First-principles data

| Compound | Symmetry | System | Theory | Remark | Result | expt. |
|---|---|---|---|---|---|---|
| MgCd5HgTe7 | P1 | I substituting for Te (site 5 of 7), 1 in 14 | DFT-HSE06 | - | calculated largest eigenvalue gap in the neighborhood of the Fermi level 1.294 eV; calculated occupied-unoccupied gap 0.000 eV | - |
| Y2RuNi | Fm-3m | neutral Ni vacancy, 32-atom cell, chemical potentials of the pure elements | DFT-HSE06 | doubtful: it includes the strain energy of another functional's geometry | energy of formation 0.83 eV | - |
| SnGe | R3m | neutral Ge interstitial, 32-atom cell, Sn-rich | vdW-DF2 | doubtful: it includes the strain energy of another functional's geometry | energy of formation 2.84 eV | - |
| Li5ReN4 (010) | Pmmn | 6.7 Å slab | DFT-PBEsol | - | average nearest-neighbor distance 1.897 angstrom; film thickness (nucleus to nucleus) 6.181 angstrom; separation of the closest pair of atoms 1.807 angstrom | - |
| Ta2Pd | Fmmm | (001) surface, 12.8 Å film | r²SCAN+SOC | - | vacuum work function 4.92 eV | - |
| BiNbO4 (010) | C2/c | 5.6 Å slab | r²SCAN+D3(BJ)-ATM | - | E_vac − E_VBM 7.83 eV | - |
| Zn2STe | Cm | neutral Zn vacancy (site 5 of 6), 36-atom simulation cell | DFT (LDA) | - | calculated largest eigenvalue gap in the neighborhood of the Fermi level 0.399 eV; calculated occupied-unoccupied gap 0.000 eV | undoped ZnS0.5Te0.5 (alloy): band gap 2.36 eV |
| CaCO3-IIIb | P-1 | neutral C vacancy (site 2 of 2), 40-atom simulation cell | DFT-HSE06 | - | calculated largest eigenvalue gap in the neighborhood of the Fermi level 5.310 eV; calculated occupied-unoccupied gap 5.310 eV | - |
| Nb2Si | I4/mcm | (101) surface, 3.9 Å film | r²SCAN+SOC | - | vacuum work function 4.01 eV | - |
| VPt5Ni6 | Immm | - | DFT-PBEsol | - | Debye temperature (elastic) 364.8 K | - |
| YPd3Au4 (100) | Immm | 9.9 Å slab | DFT-PBEsol | - | E_surf 1.50 J m-2 | - |
| Ca4Rh2Zn3 | C2/m | - | DFT-PBEsol | - | DOS within ~0.2 eV of EF 0.524 states/eV per atom | - |
| chalcopyrite ZnSnAs2 | - | substitutional W impurity at the Zn site, substituted fraction x = 1/8 | DFT-HSE06 | doubtful: it includes the strain energy of another functional's geometry | energy of substitution 3.61 eV | - |
| TaCo4 | I4/m | - | PET-OMat-S (machine-learned potential) | - | atomic volume 12.0 A^3/atom | - |
| BaSr2Mg2In2 (11-20) | R-3m | 13.0 Å slab | SG4 | doubtful: it includes the strain energy of another functional's geometry | E_surf 0.67 J m-2 | - |
| La3Ir4P4 | Immm | neutral La self-interstitial, 33-atom simulation cell | DFT-r2SCAN | - | DOS within ~0.4 eV of EF 0.428 states/eV per atom | - |
| Sc2ZrIn (100) | I4/mmm | 6.6 Å slab | vdW-DF-cx | - | DOS within ~0.2 eV of EF 1.792 states/eV per atom | - |
| Ba2Pt8As | Cm | - | r²SCAN+SOC | - | DOS within ~0.4 eV of EF 0.515 states/eV per atom | - |
| CoPdSb2 (10-10) | P-3m1 | 17.1 Å slab | DFT-r2SCAN | - | vacuum work function 4.73 eV | - |
| Zr6C5 (110) | C2/m | 4.7 Å slab | DFT-PBEsol | - | E_surf 2.68 J m-2 | - |
| Sr2Ca4La | P3m1 | - | MACE-MPA-0 (machine-learned potential) | without LO-TO splitting | highest Γ-point phonon frequency 132 1/cm | - |
| ZrV2SnSe8 | C2 | - | r²SCAN+D3(BJ) | - | cell parameter a 12.10 angstrom; unit cell dimension b 7.389 angstrom; cell parameter along the c axis 6.243 angstrom; ρ_calc 5.613 g/cm³; average nearest-neighbor distance 2.543 angstrom; conventional unit cell angle β 90.13 deg | - |
| VIr2 | I41/amd | - | DFT (LDA) | - | net magnetization 0.00 μB per atom | - |
| KAs | P212121 | neutral K vacancy (9-fold site), supercell size: 32 atoms, chemical potential limit: K-rich | DFT-HSE06 | doubtful: it includes the strain energy of another functional's geometry | energy of formation 1.78 eV | - |
| CsAgS3 (001) | C2/c | 10.3 Å slab | DFT-HSE06 | - | calculated smallest valence-to-conduction band gap at the same k-point 2.644 eV | - |
| MgMoF6 | P-31c | substitutional Fe impurity at the Mo site, substituted fraction x = 1/6 | r²SCAN+rVV10 | - | net spin magnetic moment per cell 14 μ_B; highest spin moment of any atom 4.201 μ_B | - |
| NbNi | P4/mmm | - | r²SCAN+rVV10 | doubtful: it includes the strain energy of another functional's geometry | ΔHf -0.14 eV per atom | Nb6.5Ni6.5 (alloy, R-3m): formation enthalpy -293.8 kJ/mol (calorimetry) |
| RbNaCuSb | P21/m | - | DFT-PBEsol | - | G_Hill 9.46 GPa; Hill-averaged Young's modulus 25.07 GPa; max. Γ phonon freq. (computed cell) 251.9 1/cm; Voigt-Reuss-Hill Poisson ratio ν_VRH 0.325; aggregate compressional wave velocity VP 2.927 km s⁻¹; transverse elastic wave velocity in the polycrystal 1.489 km s⁻¹ | - |
| In3Sn | P4/mmm | substitutional Ga impurity at the Sn site, substituted fraction x = 1/8 | DFT-r2SCAN | doubtful | energy of substitution -0.03 eV | - |
| Ge2Si (10-10) | P-3m1 | 3.4 Å film with H-terminated surfaces | DFT-r2SCAN | - | E_vac − E_VBM 5.29 eV | - |
| CuSe2 | P63/mmc | (0001) surface, 9.7 Å film | MACE-MPA-0 (machine-learned potential) | - | E_surf 0.35 J m-2 | - |
| SrCu3Ge2 | P63/mmc | substitutional Ag impurity at the Cu site (7-fold site), substituted fraction x = 1/18 | r²SCAN+rVV10 | - | DOS within ~0.4 eV of EF 0.377 states/eV per atom | - |